Computed values

[GGA-PBE] cubic sulfur (space group Pm-3m), uniaxially strained by +1.5% along [111] (remark: doubtful: the k-mesh, or the interpolation on it, may be too coarse): strain energy per atom = -0.447 meV/atom, stress along the uniaxial loading direction (positive for tension) = 0.086 GPa
[PET-OMAD-S (machine-learned potential)] Ge3Sn3N8 (space group R3): formation enthalpy = 0.09 eV/atom
[r²SCAN] Hf2Ti3VN6 (space group Cm), +1% uniaxial strain along [001]: volume per atom = 10.2 Å³/atom
[GW (G0W0 from PBE)] w-BN (space group P63mc), +1.5% biaxial strain in the (0001) plane, other dimensions held: theoretical minimum direct band gap = 9.923 eV; vs experiment: BN (hexagonal layered, P63/mmc): smallest direct gap 6.36 eV (film, 300 K, photocurrent excitation spectroscopy)
[RPBE] monoclinic Ta3VN4O4 (space group Cm), uniaxially strained by +1.5% along [010]: theoretical bandgap = 1.20 eV
[PET-OMAD-S (machine-learned potential)] scheelite-type AgTcO4 (space group I41/a), +2% uniaxial strain along [001]: volume per atom = 13.1 Å³/atom; vs experiment: unstrained AgTcO4 (I41/a): volume 13.84 Å³/atom (100 K, diffraction)
[DFT-LDA] trigonal NbW2MoS8 (space group P3m1), ε_biax = +1.6% in the (0001) plane (remark: doubtful): electronic density of states near the Fermi level (within about 0.4 eV) = 0.190 states/eV per atom
[r²SCAN] trigonal Y2SbTe2S (space group P-3m1): volume per atom = 28.2 Å³/atom